Calculated properties

Ag4Bi (space group C2/m); r2SCAN+SOC; formation enthalpy 0.10 eV/atom
SrGe2I6 (space group C2/m, monoclinic), ε_biax = +2% in the (001) plane; rev-vdW-DF2; strain energy 2.186 meV per atom; average in-plane stress (σ_xx + σ_yy)/2 (tensile > 0) 0.460 GPa
VBaNaF6 (space group P312, trigonal), ε_biax = -1% in the (0001) plane; rSCAN; max. atomic spin moment m_s 1.820 Bohr magnetons
beta-CuRbC2; SOGGA11 (remark: doubtful: it relaxed to a cell whose proportions differ from the given one's by over 8%); G_VRH 10.75 GPa; polycrystalline Young's modulus (Hill) 27.51 GPa; C11 20.88 GPa; C12 5.20 GPa; C13 0.37 GPa
FeGa2BiO6 (space group R3, rhombohedral), same cell size and shape as BiIn2FeO6; r2SCANh; max. atomic spin moment m_s 4.044 Bohr magnetons
TiGa2 (space group Cmmm), -1.2% uniaxial strain along [010]; r2SCAN; mean atomic volume 15.3 Å3/atom
Ir2BaBAs (space group I4mm, tetragonal); r2SCAN; lattice parameter a 4.001 Å; c lattice constant 12.15 Å; crystallographic density D_x 10.37 g/cc; mean nearest-neighbour (NN) spacing 2.441 Å; shortest bond length from As to its first coordination sphere 2.454 Å; longest As–X distance (X = first-shell neighbor) 2.454 Å
Fe2Pd3Ni (space group C2/m); PBEsol; lattice parameter a 8.245 Å; length of lattice vector b 3.776 Å; c lattice constant 5.266 Å; crystallographic density D_x 10.35 g/cc; mean nearest-neighbour (NN) spacing 2.610 Å; lattice parameter β (conventional cell) 106.7 deg
Au2SrGeTe4 (space group I222, orthorhombic); EV93; reflectivity at 589 nm 42.82 %; refractive index n (λ = 589 nm) 4.037; extinction coefficient k at 589 nm 1.694; refractive index n (λ = 193 nm) 1.218; extinction coefficient k at 193 nm 2.002
Be2Mg3Se2Te3 (space group Imm2, orthorhombic); MACE-MPA-0 (machine-learned potential) (remark: without LO-TO splitting); maximum zone-center phonon frequency (no LO-TO splitting) 458 cm⁻¹
rock salt CdS, ε_biax = +2.4% in the (111) plane; TPSS; calculated minimum direct band gap 1.427 eV; vs observed: unstrained CdS (P63mc): band gap 2.42 eV (bulk)
Fe9Co2Rh (space group P4/mmm, tetragonal); r2SCAN; formation enthalpy 0.66 eV/atom
LiTaO3 (space group Pnma), at 6 GPa; r2SCAN; mean atomic volume 9.2 Å3/atom; vs observed: LiTaO3 (R3c) at ambient pressure: volume 10.57 Å³/atom (293 K, diffraction)
Co3Si (space group Pmmn, orthorhombic); PBEsol; magnetic moment per atom 0.76 μ_B/atom
Ni3Ru3GeSi5 (space group P4mm, tetragonal); PBEsol; C33 372.0 GPa; C44 104.9 GPa; Poisson's ratio ν_H in the Hill approximation 0.385
CoIrFe4Ge2 (space group P-4m2, tetragonal); PBEsol; magnetic moment per atom 1.24 μ_B/atom
SnAgAu2 (space group P4/mmm, tetragonal); MACE-MPA-0 (machine-learned potential); formation enthalpy -0.07 eV/atom
CoNi2PdGe4 (space group Pm); PET-OMat-S (machine-learned potential); compression modulus 136 GPa
V2MgO5 (space group Cmcm, orthorhombic), uniaxial strain ∥ [001]: +2.4%; HSE06; calculated band gap 3.43 eV
WO3 (space group R-3c, rhombohedral), same cell size and shape as IrO3; r2SCAN; mean nearest-neighbour (NN) spacing 1.886 Å; ⟨d_NN⟩ (W site, 6-fold coordination) 1.886 Å
TiZr3S4Se4 (space group P3m1), on the lattice of TiW3S4Se4; optB88-vdW+SOC; DOS within ~0.4 eV of E_F 0.537 states/eV per atom
FeLa2MgO6 (space group C2/m, monoclinic), at 6 GPa; optPBE-vdW; DOS within ~0.2 eV of E_F 0.503 states/eV per atom; spin polarisation of the electronic states near the Fermi level -100 %; max. atomic spin moment m_s 1.629 Bohr magnetons
fluorite-type Sn2Pt, ε_biax = -0.75% in the (111) plane; MS1; mean atomic volume 22.1 Å3/atom; vs observed: unstrained Sn2Pt (Fm-3m): volume 22.19 Å³/atom (diffraction)
C6H18Cr2N12 (space group R-3), at 1 GPa; r2SCAN+rVV10 (remark: without LO-TO splitting); maximum zone-center phonon frequency (no LO-TO splitting) 3510 cm⁻¹